Calculations on InAl2P2As (Imm2, #44) with PET-OMat-S+D3(BJ) (machine-learned potential) yield an average volume per atom of 23 A^3/atom. Calculations on HfSi2C3 (Pmm2) with PBEsol yield an average volume per atom of 12 A^3/atom. Calculations on RhCu (P4/nmm) with LDA yield an average volume per atom of 12 A^3/atom. With r2SCAN, we obtain for V4NiPd (Cmmm) (+1.5% biaxial strain in the (001) plane) an average volume per atom of 13 A^3/atom. Calculations on Ti3ZnAl2 (P4/mmm) with HSE12s yield an average volume per atom of 16 A^3/atom. Calculations on BeO (F-43m) (at 2 GPa) with PBEsol yield an average volume per atom of 7 A^3/atom. In experiments on BeO (P63mc) at ambient pressure, the volume is 6.90 Å³/atom (diffraction). With r2SCAN-L, we obtain for TiP-type MoC an average volume per atom of 11 A^3/atom. Calculations on AuSn2In (I-4m2, #119) with PBEsol yield an average volume per atom of 23 A^3/atom. Calculations on Mg3BN3 (P4/mmm, #123) (ε_biax = +3% in the (001) plane) with HSE06 yield an average volume per atom of 11 A^3/atom. Experiment gives unstrained Mg3BN3 (P63/mmc) a volume of 12.46 Å³/atom (diffraction). With r2SCAN, we obtain for ZrTe4 (P4/mcc, #124) an average volume per atom of 33 A^3/atom. With MACE-MPA-0 (machine-learned potential), we obtain for CaNi3Al2 (P6/mmm, #191) an average volume per atom of 15 A^3/atom. Calculations on ScPS2Se2 (C2, #5) with r2SCAN yield an average volume per atom of 25 A^3/atom. Calculations on L12 FePd3 (Pm-3m, #221) with HSE06 yield an average volume per atom of 14 A^3/atom. With r2SCAN, we obtain for Si3As4 (P6_3/m, #176) an average volume per atom of 25 A^3/atom. Calculations on Rb2CaCd2O4 (C2/m, #12) with LDA yield an average volume per atom of 17 A^3/atom. Calculations on WSi (P213) with TPSS yield an average volume per atom of 14 A^3/atom.